HSE06 run on monoclinic ScBiS3 (space group #11) finished: calculated minimum direct band gap = 2.42 eV
HSE06 with spin-orbit coupling where it matters, at 300 K run on CrAlP (space group I4mm) finished: m*_DOS,h (HSE06) = 1.57 mₑ
r²SCAN+U run on hexagonal Fe2BaO4 (space group #173) finished: max. atomic moment = 3.68 Bohr magnetons, saturation magnetic polarisation Js = 0.00 T, min(E_non-FM) − EFM = -308 meV per magnetic atom; vs lab value: Fe2BaO4 (gamma, stuffed tridymite, orthorhombic Cmc2_1, Cmc21): ordered moment = 3.74 μB (for Fe, 300 K, neutron powder diffraction)
r²SCAN+U run on monoclinic VO5P (space group #5) finished: density = 3.38 g/cm³, formation energy ΔEcp relative to the most competing phases = 22 meV/atom
derived from displacements and Berry phases for the dielectric response (r²SCAN+U) run on triclinic VCdO3 (space group #2) finished: average frequency ω_avg of the polar lattice vibrations = 220 1/cm
r2SCAN run on orthorhombic TaScB4 (space group #55), (110) surface finished: work function Φ = 4.29 eV
HSE06 run on B4ON3F (space group Cm) finished: calculated minimum direct band gap = 6.31 eV
r2SCAN run on CaAgI3 (space group C2/m) finished: B0 = 8 GPa